According to RPBE, Mg3CdS2Se2 (P3m1) (pressurized to 8 GPa) has a bulk modulus of 76 GPa.

As measured, unstrained CuCl (P63mc) has a volume of 21.25 Å³/atom (diffraction). According to PET-OMat-S (machine-learned potential), wurtzite CuCl (P63mc) (-1% biaxial strain in the (0001) plane) has a volume of 19.5 Å³ per atom.

When unstrained GaSe (R3m) is measured, the band gap is 2.1 eV (Photoluminescence). According to PBEsol0, gamma-GaSe ((0001) biaxial strain, ε∥ = +1.5%, ε⊥ = 0) has a calculated band gap of 1.69 eV.

According to PET-OMat-S (machine-learned potential), In2Cu2CoNi (P-6m2) has a bulk modulus of 118 GPa.

At the rev-vdW-DF2 level, ordered Sn0.5Ge0.5S (Pmc21) (remark: without LO-TO splitting) shows a highest zone-center phonon frequency of 302 cm⁻¹.

According to EAM (force field), AgAl (P-6m2) (-1% biaxial strain in the (0001) plane) (remark: doubtful: it relaxed to a cell whose proportions differ from the given one's by over 8%) has an energy relative to the unstrained cell of 2.311 meV/atom and a mean in-plane stress, positive in tension of -2.261 GPa.

In the lab, BaSi2 (P-3m1) shows a volume of 25.20 Å³/atom (diffraction). At the PBEsol level, trigonal BaSi2 (P-3m1) shows a volume of 24.6 Å³ per atom.

According to PBE, ordered Mg0.6Zn0.4O (R-3m) (under biaxial strain of -1.5% in the (0001) plane) has a volume of 9.6 Å³ per atom.

At the LDA level, Cu3AgBr4 (P-43m) shows a hole mass (harmonic mean over directions) of 0.493 m_e.

According to PBEsol, HfZr2NbO8 (Pmm2) (+3% uniaxial strain along [100], other dimensions held) (remark: doubtful) has a density of states within about 0.4 eV of the Fermi level of 0.253 states/eV per atom.

According to PBE, Ga2YB3N6 (P3m1) has a formation energy of -0.33 eV per atom.

According to MACE-MPA-0 (machine-learned potential), CoFe (Cmmm) has a shear modulus (Hill average) of 83.89 GPa, a Young's modulus (Hill average) of 221.5 GPa, an energy relative to the P-6m2 structure of -78.85 meV/atom, a Poisson's ratio (Hill average) of 0.320, a longitudinal speed of sound in a polycrystal of 6.214 km/s and a transverse speed of sound in a polycrystal of 3.196 km/s.

At the PET-OMat-S (machine-learned potential) level, Mo3Ta3C4 (P3m1) (remark: without LO-TO splitting) shows a highest zone-center phonon frequency of 664 cm⁻¹.

At the r2SCAN level, ordered InP0.5Sb0.5 (P-4m2) shows an elastic constant C44 of 34.24 GPa, a Poisson's ratio (Hill average) of 0.284, a Vickers hardness (empirical estimate) of 4.069 GPa, a longitudinal speed of sound in a polycrystal of 4.127 km/s, a transverse speed of sound in a polycrystal of 2.265 km/s and an elastic Debye temperature of 241.3 K.

According to PBEsol, FeCdSe2 (Cm) (+1.5% shear, axes [001] and [010]) has a largest spin moment on one atom of 2.961 μB, an energy relative to the unstrained cell of 0.186 meV/atom and a shear stress of 0.205 GPa.

Experimentally, ZnS (P63mc) has a volume of 19.81 Å³/atom (diffraction). At the PET-OMat-S+D3(BJ) (machine-learned potential) level, wurtzite ZnS (P63mc) (started as wurtzite) shows a volume of 19.5 Å³ per atom.

At the PET-OMAD-S (machine-learned potential) level, ordered Hg0.75Zn0.25Te (P-4m2) (remark: without LO-TO splitting) shows a highest zone-center phonon frequency of 172 cm⁻¹.

As measured, Se (P3121) has a density of 4.82 g/cm³ (grey, 293 K) and a = 4.364, c = 4.959 Å (trigonal A8, 298 K). At the PBE+D3(BJ) level, Se (P3121) shows a density of 5.365 g/cm³, a mean distance to the nearest neighbour of 2.444 Å, a lattice constant a of 4.061 Å, a lattice constant c of 5.134 Å and a mean distance from the Se site to its 2 nearest neighbours of 2.444 Å.

According to PBE, YNiGaAl2 (Pnma) has a formation energy of -0.59 eV per atom.

At the r2SCAN level, MgZnSiO4 (C2/m) (remark: doubtful) shows a hole mass (harmonic mean over directions) of 3.321 m_e.

At the GFN1-xTB (tight binding) level, WS2 (P63/mmc) (pressurized to 3 GPa) shows an enthalpy relative to the R3m structure of 3.67 meV/atom.

According to LDA, InAl5Sb6 (P31m) (under biaxial strain of +1% in the (0001) plane) (remark: doubtful) has a mean electronic relative permittivity of 12.39 and a long-wavelength refractive index (mean over directions) of 3.520.

According to PBE, Zn3Hg3Sn2S8 (P3m1) has a volume of 25.7 Å³ per atom.

According to LDA, ordered CdSe0.5S0.5 (P-4m2) (uniaxially strained by +2% along [100], zero transverse strain) has a calculated smallest direct gap of 0.464 eV.

As measured, FeTe (P63/mmc) has a volume of 17.67 Å³/atom (diffraction). At the PBE level, hexagonal FeTe (P63/mmc) shows a volume of 18.6 Å³ per atom.

According to revPBE, Fe3Co4 (R-3m) has a calculated band gap of 0.00 eV.

According to PBEsol, W3HfC2N2 (Pmm2) has a formation energy of -0.38 eV per atom.

At the PBEsol level, ZrHf3Ba4S12 (P-1) shows a calculated smallest direct gap of 1.046 eV.

At the PBEsol level, SnHfCd2O6 (I4mm) (pressurized to 6 GPa) shows a lattice constant a of 5.664 Å, a lattice constant c of 8.133 Å, a density of 7.867 g/cm³, a mean distance to the nearest neighbour of 2.062 Å and a mean distance from the Cd site to its 4 nearest neighbours of 2.371 Å.

At the PBEsol level, GeZnSn2O6 (R3) shows a volume of 14.8 Å³ per atom.

According to PBEsol, Cd3SiGe2N6 (C2/m) (remark: doubtful) has a hole mass (harmonic mean over directions) of 0.629 m_e.

At the PBEsol level, Cu3Ge (P-6m2) (under biaxial strain of +1.5% in the (0001) plane) shows a lattice constant a of 2.731 Å, a lattice constant c of 8.093 Å, a density of 8.362 g/cm³, a mean distance to the nearest neighbour of 2.543 Å, a shortest distance from Cu to its first shell of neighbours of 2.521 Å and a longest distance from Cu to its first shell of neighbours of 2.731 Å.